A neutral O vacancy (4-fold site) in M'-YTaO4 (P2/c) (24-atom cell) was studied in r2SCAN, where its maximum displacement of a host atom from its unrelaxed position equals 0.099 Å. Within PBE+D3, tetragonal Cu4SiGeO8 (#119) (remark: doubtful: it includes the strain energy of another functional's geometry) is found to have a formation energy from the elements of -1.16 eV/atom. Within PBE, Zn_Pt in L12 PtNi3 (#221) (on 1 of 8 sublattice sites) is found to have a near-Fermi-level density of states (DOS, window half-width ≈ 0.4 eV) of 1.501 states/eV per atom, a spin polarisation in the vicinity of the Fermi level of -52.51 %, a cell spin magnetic moment of 16.9 μB and a largest local spin magnetic moment μ_spin of 0.634 μB. C54 titanium disilicide (#70) was studied in PBE, where its near-Fermi-level density of states (DOS, window half-width ≈ 0.4 eV) equals 0.360 states/eV per atom. Within PBE, cubic PdFe3 (#225) is found to have a near-Fermi-level density of states (DOS, window half-width ≈ 0.2 eV) of 0.918 states/eV per atom, an average Fermi velocity of 2.557 10⁵ m/s, a spin polarisation in the vicinity of the Fermi level of -70.51 % and a largest local spin magnetic moment μ_spin of 2.856 μB. Si_B in rhombohedral CaB2PtO6 (#148) (doped with 25% silicon) was studied in PBE, where its cell spin magnetic moment equals 1.001 μB and its largest local spin magnetic moment μ_spin equals 0.505 μB. Within PBEsol, the (101) surface of FeSn2 (I4/mcm) (8.1 Å film) (remark: not the ground state) is found to have a work function Φ of 4.22 eV. Neutral Bi_Sb in triclinic BiSbTe3 (#2) (cell size N_atoms = 30) was studied in PBE+D3(BJ), where its average outward displacement of the defect's nearest neighbors equals 0.055 Å and its maximum displacement of a host atom from its unrelaxed position equals 0.084 Å. Within PBE, the (11-20) surface of trigonal GeSiCSn (#156) (3.7 Å thick film) is found to have an E_vac − E_VBM of 4.85 eV. rhombohedral Na2TaSbO6 (#148) was studied in PBE, where its unit cell dimension a equals 5.528 Å, its lattice parameter c equals 13.65 Å, its ρ equals 6.130 g cm⁻³, its average nearest-neighbor distance equals 2.073 Å and its Na–neighbour distance averaged over the 3 closest atoms equals 2.392 Å. The (11-20) surface of HfSiC2 (R3m) (8.3 Å film) was studied in HSE06@PBE, where its E_vac − E_CBM equals 2.74 eV. Within PBE, Zr substituting for Lu in rock-salt LuSe (Fm-3m) (1 in 16) (remark: doubtful) is found to have an energy of substitution of 0.89 eV. Na substituting for Li in α-LiAlO2 (R-3m) (1 in 16) was studied in MACE-MPA-0 (machine-learned potential), where its energy of substitution equals 1.18 eV. Within PBEsol, neutral V_Sb (next to 1 Al and 3 Ga) in monoclinic Ga2Al3PSb4 (#8) (30-atom supercell, referenced to the pure elements) is found to have a defect formation enthalpy ΔHf of 2.71 eV. Within PBE, monoclinic VNbSe5 (#10) (remark: doubtful: it includes the strain energy of another functional's geometry) is found to have a formation energy from the elements of -0.32 eV/atom. tetragonal WSi2 (I4/mmm) was studied in LDA, where its near-Fermi-level density of states (DOS, window half-width ≈ 0.4 eV) equals 0.126 states/eV per atom. In substituting for Mo in Mo (Im-3m) (1 in 32) was studied in PBEsol, where its near-Fermi-level density of states (DOS, window half-width ≈ 0.4 eV) equals 0.607 states/eV per atom. Within PBE, In_Mg in wurtzite magnesium telluride (#186) (on 1 of 18 sublattice sites) is found to have a unit cell dimension a of 4.630 Å, a lattice parameter c of 7.527 Å, an avg. dopant–NN distance (4 neighbors) of 3.007 Å and a relative change in volume per atom of 1.330 %. The (100) surface of tetragonal CaCoNiP2 (#119) (5.7 Å thick film) was studied in PBEsol, where its work function Φ equals 4.03 eV. The (0001) surface of corundum-type In2O3 (R-3c) (7.3 Å film) was studied in PBEsol, where its average nearest-neighbor distance equals 2.064 Å, its film thickness (nucleus to nucleus) equals 4.900 Å and its shortest nearest-neighbor distance equals 1.988 Å. trigonal Y3Sc2InN6 (#156) was studied in optB88-vdW, where its computed width of the largest electronic gap close to EF equals 0.550 eV and its computed energy separation between the highest filled and lowest empty states equals 0.550 eV. Within MACE-MPA-0 (machine-learned potential), monoclinic Ge2SiC3 (#8) is found to have a formation energy from the elements of 0.47 eV/atom. A sheet of WMoTe4 (Cm) (2 layers) was studied in AM05 (remark: doubtful), where its E_vac − E_CBM equals 3.76 eV. The (100) surface of BaSrF4 (P4/nmm) (8.4 Å film) was studied in PBEsol, where its E_vac − E_VBM equals 6.48 eV. Neutral H_i in rhombohedral NaH6TeO6F (#146) (cell size N_atoms = 30) was studied in PBE, where its maximum displacement of a host atom from its unrelaxed position equals 0.715 Å. As measured, undoped AlAs (zincblende, F-43m) has a band gap of 2.15 eV (298 K). Within PBEsol, Ge substituting for Al in wurtzite AlAs (P63mc) (5.56% Ge) is found to have a computed width of the largest electronic gap close to EF of 0.785 eV and a computed energy separation between the highest filled and lowest empty states of 0.000 eV. rhombohedral Ag5CuSn6 (#148) was studied in r2SCAN, where its volume equals 22.4 Å³ per atom. As measured, HInO2 (Pmn21) has an optical gap of 3.7 eV (at an unstated temperature, by diffuse reflectance, on a powder). The (100) surface of HInO2 (Pmn21) (6.5 Å film) was studied in PBE0@PBE, where its computed band gap equals 4.33 eV. A neutral Al-on-In antisite (site 3 of 3) in In5AlP6 (P-4m2) (24-atom cell, from the pure elements) was studied in PBE+rVV10L (remark: doubtful: it includes the strain energy of another functional's geometry), where its defect formation enthalpy ΔHf equals -0.67 eV. Within PBEsol, the (010) surface of monoclinic ordered Ta0.5Nb0.5P2 (#8) (8.1 Å thick film) is found to have a work function Φ of 4.50 eV. The (10-10) surface of trigonal TiMoN2 (#164) (4.9 Å thick film) was studied in r2SCAN (remark: doubtful: it includes the strain energy of another functional's geometry), where its surface formation energy equals 1.97 J/m². Within PBEsol, tetragonal Th4CdCu (#97) is found to have a volume of 26.4 Å³ per atom.